Computed values

monoclinic CBr4, external pressure of 2 GPa; vdW-DF2; directionally averaged hole effective mass (harmonic mean): 4.581 m₀
ordered Hf0.5Zr0.5S0.5Te0.5Se (Pm, no. 6), -1.5% biaxial strain parallel to (100); rev-vdW-DF2; volume per atom: 25.3 A^3/atom
rhenium niobium tungsten selenide (ReNb2WSe8) (P-6m2, no. 187); GFN1-xTB (tight binding); volume per atom: 18.1 A^3/atom
ordered Cs0.5Na0.5BiTi2O6 (Amm2, no. 38); DFT (PBEsol) (remark: doubtful); directionally averaged hole effective mass (harmonic mean): 1.497 m₀
intermetallic TiRuRhAl (F-43m, no. 216), +1.2% biaxial strain parallel to (110); hybrid DFT (HSE06); volume per atom: 13.9 A^3/atom
ordered Ag2CdSi0.5Ge0.5S4 (Pm, no. 6), +2% biaxial strain parallel to (001); hybrid DFT (HSE06); calculated bandgap: 1.99 eV
Mn3NbZn8 (P3m1); vdW-DF2; calculated bandgap: 0.00 eV
tantalum manganese aluminum boride (TaMn2AlB4) (Pmmm, no. 47); DFT (PBEsol); volume per atom: 9.2 A^3/atom
open-framework Si (Si24) (Cmcm), +1.6% uniaxial strain along [001]; DFT (PBEsol); volume per atom: 21.9 A^3/atom [expt.: unstrained Si (Fd-3m): volume 20.02 Å³/atom (298 K, diffraction)]
pyrite-type SiN2, +1.2% biaxial strain parallel to (001); hybrid DFT (HSE06); volume per atom: 7.3 A^3/atom
ordered Cd2SnS0.5Te2.5 (P3m1, no. 156); MACE-MPA-0 (machine-learned potential); volume per atom: 28.8 A^3/atom
Ag3Cu3P2S8 (P1); mBJ; calculated minimum direct band gap: 1.894 eV [expt.: Ag1.5Cu1.5PS4 (alloy, Pmn21): band gap 2.37 eV (diffuse reflectance)]